RuSb2Zr6 [#189]
functional: PBEsol
intrinsic resistivity at 300 K: 98.1 μΩ-cm

BBeTa [#187]
functional: PBEsol
intrinsic resistivity at 300 K: 15.1 μΩ-cm

delta-YH2 [Fm-3m]
functional: PBEsol
intrinsic resistivity at 300 K: 12.8 μΩ-cm

PtCdBi [F-43m]
functional: PBEsol
intrinsic resistivity at 300 K: 12.0 μΩ-cm

CaAuIn2 [Cmcm]
functional: r²SCAN
intrinsic resistivity at 300 K: 15.2 μΩ-cm
measured: resistivity = 25 μΩ cm (295 K)

NaCaCu2Sb2 [P-3m1]
functional: r²SCAN
intrinsic resistivity at 300 K: 14.0 μΩ-cm

Ca2HPd2 [#123]
functional: PBEsol
intrinsic resistivity at 300 K: 13.9 μΩ-cm

CuLuSn [#216]
functional: PBEsol
intrinsic resistivity at 300 K: 24.7 μΩ-cm

RbCu4TeS2 [P4/mmm]
functional: PBEsol
intrinsic resistivity at 300 K: 35.6 μΩ-cm

Mg2Pd [I4/mmm]
functional: r²SCAN
intrinsic resistivity at 300 K: 5.1 μΩ-cm

In2Ni3S2 shandite
functional: r²SCAN
intrinsic resistivity at 300 K: 25.3 μΩ-cm

B2 HgMg
functional: PBEsol
intrinsic resistivity at 300 K: 6.2 μΩ-cm